First-principles data

Compound & Space group & Case & Theory & Remark & Result & observed \\
\hline
Cu23ZnAs7PoS32 & Cm & - & r²SCANh & - & net magnetic moment μ 0.0 μB per atom & - \\
TbP5O14 & P21/c & - & r2SCAN & - & heat of formation -2.5 eV/atom & - \\
NaBaSnTaO6(100) surface & F-43m & - & r2SCAN & may be polar & surface energy γ 1.2 J/m2 & - \\
TlPbRu2O7 & Imma & - & r2SCAN & - & average volume per atom 12 Å3/atom & - \\
spinel Li2MgMn3O8 & - & - & r2SCAN & - & site magnetic moment (max.) 2.51 μ_B; μ_0M 0.77 T; FM stabilisation energy against the most favourable competing order 3 meV per magnetic atom & ordered moment 3 μB (cation-ordered cubic spinel, powder, for Mn, 1.8 K, SQUID magnetisation isotherm up to 7 T), net moment 0.643 μB/atom (roughly, at 1.8 K, by magnetisation measurements, on a polycrystal) \\
copper molybdenum oxide Cu2Mo4O13 & P2/c & - & r2SCAN & - & computed band gap 1.2 eV & - \\
SiS2 & P42/nmc & - & an optimally tuned hybrid (PBE-based) & - & computed direct–fundamental bandgap difference (optimally tuned hybrid functional) 0.44 eV; tuned fraction of short-range exact exchange 33.1 %; spread of the WF selected for tuning 1.81 Å² & - \\
Sr4Ti3GeO12 & Im-3m & - & r2SCAN & - & mass density 5.39 g/cm3; ΔE vs. competing phases 6 meV/atom; cohesive energy E_c 6.17 eV/atom & - \\
ZrSn2Te4 & Pbam & - & r²SCAN+rVV10 & - & average volume per atom 34 Å3/atom & - \\
Tl2ZnCl4 & Pnma & - & r²SCAN+rVV10 & - & mass density 5.23 g/cm3; ΔE vs. competing phases 2 meV/atom; cohesive energy E_c 2.99 eV/atom & - \\
Cs2Be17NiHf18SnTe17 & C2 & - & r²SCAN+rVV10 & - & mass density 7.07 g/cm3; ΔE vs. competing phases 51 meV/atom; cohesive energy E_c 4.90 eV/atom; N(E_F) 0.24 per eV per atom & - \\
zinc beryllium sulfide ZnBe2S3 & Cmc21 & - & r2SCAN & no self-trapped carrier was found & hole self-trapping energy 0.00 eV & - \\
platinum rhodium telluride PtRhTe3 & P63mc & - & r²SCAN+rVV10 & - & average volume per atom 23 Å3/atom & - \\
Zr2WRe3 intermetallic & R-3 & (02-21) slab & r2SCAN & - & surface energy γ 3.1 J/m2 & - \\
strontium niobium oxide Sr3Nb4O12 & Im-3 & - & r2SCAN & - & net magnetic moment μ 0.0 μB per atom & - \\
keithconnite (Pd20Te7) & - & (3-2-12) slab & r2SCAN & - & surface energy γ 0.9 J/m2 & - \\
magnesium cadmium indium sulfide Mg3CdIn8S16 & P2/m & - & an optimally tuned hybrid with spin-orbit coupling & - & computed band gap 2.1 eV & - \\
cesium calcium fluoride Cs3Ca2F7 & I4/mmm & - & HSE06 & - & computed band gap 5.9 eV & - \\
Rb3Ga6Ge7As4(110) surface & F-43m & - & r²SCAN+rVV10 & - & surface energy γ 0.7 J/m2 & - \\
calcium magnesium molybdenum oxide Ca2MgMoO6 & P21/c & (112) slab & r2SCAN & - & surface energy γ 1.2 J/m2 & - \\
niobium copper lead oxide Nb9Cu6Pb6O & Immm & - & r²SCAN+U & - & shear modulus G 21 GPa; Young's modulus 58 GPa & - \\
Sn2GeF6 & P-1 & - & HSE06 & - & computed smallest direct band-gap energy E_g,dir 4.38 eV; computed band gap with SOC 4.32 eV & - \\
NiP3 & Im-3 & interstitial H & r2SCAN & - & binding energy of an extra hydrogen atom to the host lattice -0.63 eV; volume occupied by a single inserted H atom 2.7 Å^3; net cell magnetic moment change ΔM for one added H atom 0.00 μ_B & - \\
rubidium sodium yttrium hydride Rb2NaYH6 & Fm-3m & (100) slab & r2SCAN & - & surface energy γ 0.3 J/m2 & - \\
MgAl2ON2HF & P-3m1 & - & r²SCAN+rVV10 & - & net magnetic moment μ 0.0 μB per atom & - \\
Re6RuCN2 & P-6m2 & - & r2SCAN & - & net magnetic moment μ 0.0 μB per atom & - \\
Mn4Rh3Te4 & R3m & - & r2SCAN & - & site magnetic moment (max.) 4.30 μ_B; μ_0M 0.90 T; absolute spin polarisation at the Fermi level 64 %; FM stabilisation energy against the most favourable competing order 12 meV per magnetic atom & - \\
PtTi8As4Te8 & R-3m & - & r2SCAN & - & K_0 69 GPa & - \\
magnesium hafnium nitride Mg3Hf6N8 & P-3m1 & - & r2SCAN & - & average volume per atom 12 Å3/atom & - \\
Sr2Ca3V3O13 & P1 & - & r²SCAN+rVV10 & - & ΔE vs. competing phases 8 meV/atom & - \\
yttrium osmium germanide Y5Os4Ge10 & P4/mbm & (310) slab & r2SCAN & - & work function φ 4.4 eV & - \\
molybdenum antimonide Mo26Sb & Im-3m & - & LDA & - & computed band gap 0.0 eV & - \\